DFT results

Ni2CuAl in P4/mmm / MACE-MPA-0 (machine-learned potential) / formation energy -0.39 eV per atom; vs experimental value: Ni2CuAl (alloy, Pm-3m): formation enthalpy -155.6 kJ/mol, or -0.4032 eV/atom (high-temperature direct reaction calorimetry)
β-ZrBaP2O8 / DFT-r2SCAN / formation energy -3.07 eV per atom
Hg3Te2Cl2 in I213 / DFT-PBEsol / formation energy -0.42 eV per atom
Sn2GeSi7 in R3m / DFT-PBEsol / formation energy 0.11 eV per atom
AlGa2NAs2 in Cm / DFT-HSE06 (remark: doubtful: it includes the strain energy of another functional's geometry) / formation energy -0.44 eV per atom
Pb2P2Te5 in P-3m1 / BEEF-vdW / formation energy 0.01 eV per atom
Ba3LaO4 in C2/m / SOGGA / formation energy -2.70 eV per atom
Pt4S3Se2Te3 in P3m1 / optB88-vdW / formation energy 0.04 eV per atom
In4PAs3 in P3m1 / PET-OMat-S (machine-learned potential) / formation energy -0.23 eV per atom
Mo2VTa in C2/m / DFT-PBEsol / formation energy -0.07 eV per atom
GaCu2BO4 in I-4 / SevenNet-0 (machine-learned potential) / formation energy -1.35 eV per atom
NbMo2Sb in P42/mmc / DFT-r2SCAN / formation energy -0.09 eV per atom